Lattice constant a: calculated and measured

Tm (P63/mmc): calculated: DFT-PBE 3.652 Å | experiment: 3.54 Å (hexagonal); 3.538 Å (α, 298 K); 3.53 Å (hexagonal); 3.537 Å
CuAu-I-type RhMn: calculated: DFT-PBEsol 2.662 Å; DFT-r2SCAN 3.022 Å | experiment: 2.779 Å (diffraction)
LuCoGa5 (P4/mmm): calculated: DFT-PBE 4.197 Å; DFT-r2SCAN 4.146 Å; DFT-PBEsol 4.121 Å | experiment: 4.146 Å (HoCoGa5 type); 4.184 Å (HoCoGa5-type tetragonal, single crystal)
Hf5CuSb3 (P63/mcm): calculated: DFT-r2SCAN 8.532 Å | experiment: 8.476 Å (Hf5Sn3Cu type)
kagome FeGe: calculated: DFT-HSE06 5.082 Å; DFT-r2SCAN 4.986 Å; HSE06+D3 4.996 Å; DFT-PBEsol 4.9 Å; r2SCANh 5.032 Å; DFT (LDA) 4.864 Å; optB86b-vdW 4.929 Å; DFT-PBE 4.961 Å | experiment: 4.993 Å (B35 (CoSn-type) kagome, single crystal, 270 K, synchrotron single-crystal XRD); 4.995 Å (hexagonal B35 (CoSn-type) kagome, undistorted 1x1x1, single crystal, 300 K, single-crystal X-ray diffraction); 5.003 Å (hexagonal, X-ray diffraction); 4.998 Å (single crystal, 293 K, single-crystal X-ray diffraction)
Sr2Ti2Bi2OF2 (I4/mmm): calculated: DFT-r2SCAN 4.107 Å | experiment: 4.118 Å
BiCuOS (P4/nmm): calculated: DFT-PBEsol 3.838 Å; DFT (LDA) 3.808 Å | experiment: 3.867 Å (powder XRD); 3.868 Å (tetragonal ZrSiCuAs type, powder, literature experiment); 3.869 Å
LaCuOS (P4/nmm): calculated: B3LYP 4.044 Å; DFT-HSE06 3.984 Å; DFT-PBEsol 3.936 Å; revPBE+D3 3.942 Å; optB86b-vdW 3.971 Å; DFT (LDA) 3.899 Å; DFT-r2SCAN 3.977 Å; DFT-PBE 3.996 Å | experiment: 3.996 Å (powder, X-ray diffraction); 3.996 Å (diffraction); 3.993 Å (ZrCuSiAs type); 3.999 Å (X-ray diffraction)
Gd3CuGeS7 (P63): calculated: PBE+U 10.01 Å | experiment: 9.95 Å (hexagonal); 9.943 Å (hexagonal)
Ta2GaC MAX phase: calculated: DFT-r2SCAN 3.107 Å; DFT-PBE 3.122 Å; DFT-PBEsol 3.096 Å | experiment: 3.1 Å (MAX phase)
VF3 (R-3c): calculated: DFT-PBEsol 5.096 Å; DFT-r2SCAN 5.011 Å; DFT-PBE 5.264 Å | experiment: 5.17 Å (VF3 type); 5.168 Å (diffraction)
Ho4NiCd (F-43m): calculated: DFT-PBE 13.42 Å | experiment: 13.396 Å (Guinier powder X-ray diffraction)
Ba2EuSbO6 (Fm-3m): calculated: DFT-PBEsol 8.477 Å; r2SCAN+rVV10 8.485 Å; RPBE 8.677 Å; HSEsol 8.423 Å; DFT (LDA) 8.396 Å; DFT-PBE 8.591 Å; DFT-r2SCAN 8.514 Å; r2SCAN0 8.463 Å | experiment: 8.489 Å (diffraction)
Sc6IrTe2 (P-62m): calculated: DFT-r2SCAN 7.758 Å | experiment: 7.669 Å (polycrystal, 1.5 K, neutron diffraction); 7.691 Å (polycrystal, 295 K, powder X-ray diffraction)
PX-phase PbTiO3: calculated: DFT-PBE 12.69 Å; DFT-PBEsol 12.38 Å; DFT-r2SCAN 12.47 Å | experiment: 12.385 Å (293 K, diffraction)
omega-phase Zr: calculated: DFT (LDA) 4.92 Å; DFT-PBEsol 4.969 Å; DFT-PBE 5.042 Å; DFT-r2SCAN 5.038 Å | experiment: 5.036 Å (ω, 298 K, metastable, recovered from high pressure); 5.039 Å (ω); 5.04 Å (synchrotron X-ray diffraction)